First-principles data

Calculations on CuBiSF2 (110) in Cmcm, #63 (3.7 Å slab) with HSE06 yield a calculated E_g^dir of 3.609 eV.

Calculations on the (100) surface of Ag2SiS3 in Cmc21 (11.4 Å film) with HSE06 yield a calculated E_g^dir of 2.983 eV.

With HSE06, we obtain for TiCo2NiSi2 (100) in Pmn21, #31 (3.6 Å slab) a calculated E_g^dir of 0.406 eV.

With HSE06, we obtain for Ge5Si (10-11) in P-62m, #189 (8.8-Å-thick slab passivated with hydrogen) a calculated E_g^dir of 2.137 eV and a surface energy γ relative to the bulk crystal and gas-phase H2 of 0.341 J/m^2.

Measurements on MoTe2 (P63/mmc) find a smallest direct gap of 1.06 eV (roughly, as the A exciton's energy, at an unstated temperature, by spectroscopic ellipsometry, on exfoliated multilayer flakes). Calculations on a sheet of molybdenum ditelluride in P-6m2, #187 (3-layer stack) with rVV10 yield a calculated E_g^dir of 0.930 eV.

With vdW-DF-cx, we obtain for a (100) film of strontium trisulfide (thickness: approx. 13 Å) a calculated E_g^dir of 1.242 eV.

Experiment gives BiNbO4 (P-1) an optical gap of 3.36 eV (at an unstated temperature, by diffuse reflectance, on a polycrystal). Calculations on bismuth niobate (010) in C2/c, #15 (11.2 Å slab) with HISS+SOC yield a calculated E_g^dir of 3.997 eV.

With HISS, we obtain for MgCdZnSe3 (11-20) in P3m1, #156 (4.2 Å slab) a calculated E_g^dir of 3.713 eV.